First-principles data

* wurtzite BN, under 10 GPa: PBEsol bulk modulus B0 422 GPa [experiment: BN (wurtzite, P63mc) at ambient pressure: bulk modulus = 400 GPa (300 K)]
* BaMg2SbAs (space group C2/m, monoclinic): PBEsol volume per atom 29 A^3/atom
* wurtzite SiC, biaxially strained by -1.6% in the (11-20) plane: GW (G0W0@PBEsol) computed band-gap energy 3.1 eV [experiment: unstrained SiC (2H, P63mc): band gap = 3.3 eV (indirect)]
* MAX-phase Nb2GaC: PBEsol volume per atom 14 A^3/atom
* spinel Mg2SiO4, biaxially strained by -1.6% in the (001) plane: rigid-ion Morse (force field) volume per atom 10 A^3/atom [experiment: unstrained Mg2SiO4 (Fd-3m): volume = 9.36 Å³/atom (diffraction)]
* B2 CaTl: LDA volume per atom 26 A^3/atom [experiment: volume = 28.47 Å³/atom (diffraction)]
* rhombohedral BaTiO3, biaxially strained by +1.5% in the (0001) plane: GW (G0W0@LDA) computed minimum direct band gap 4.526 eV [experiment: unstrained BaTiO3 (tetragonal, P4mm): smallest direct gap = 3.05 eV (single crystal, 298 K, from k^2 extrapolation, optical absorption edge)]
* PbCdSe2 (space group R-3m, rhombohedral): PBEsol computed minimum direct band gap 0.662 eV
* rock-salt LaSe (space group Fm-3m), +1.5% biaxial strain in the (001) plane: PET-OMat-S (machine-learned potential) ΔE vs. the undeformed cell 6.830 meV/atom, average in-plane stress (tensile positive) 2.438 GPa
* rock-salt LaP, under 8 GPa: LDA (remark: without LO-TO splitting) highest-frequency Γ mode without LO–TO splitting 211 cm^-1
* nickeline (NiAs) (space group P63/mmc): SCAN mean density of states in a window of roughly ±0.2 eV centred on EF 0.462 states/eV per atom, mean Fermi speed 6.595 10⁵ m/s
* TiAgCu2 (space group I-4m2, tetragonal), lattice fixed to that of TiAgAl2: PBE net magnetic moment μ 0.2 Bohr magnetons per atom
* ScAlN2 (space group P3m1), +2.4% biaxial strain in the (0001) plane, other dimensions held: PBEsol mean nearest-neighbour distance 1.967 Å, shortest N–X distance (X in the first shell) 1.902 Å, longest N–neighbour distance in the first coordination sphere 2.174 Å
* K2S (space group Fm-3m): PBEsol mass density 1.875 g/cm³, mean nearest-neighbour distance 3.165 Å, a-axis length 7.309 Å, avg. NN distance at the K site (4 neighbors) 3.165 Å [experiment: density = 1.74 g/cm³, a = 7.39 Å (fluorite, X-ray diffraction)]
* TiMoC (space group P3m1): PBEsol volume per atom 12 A^3/atom
* Ta2Si (space group I4/mcm, tetragonal), +3% equibiaxial strain in (110), other strain components zero: PBEsol mean nearest-neighbour distance 2.643 Å, shortest Ta–X distance (X in the first shell) 2.647 Å, longest Ta–neighbour distance in the first coordination sphere 3.342 Å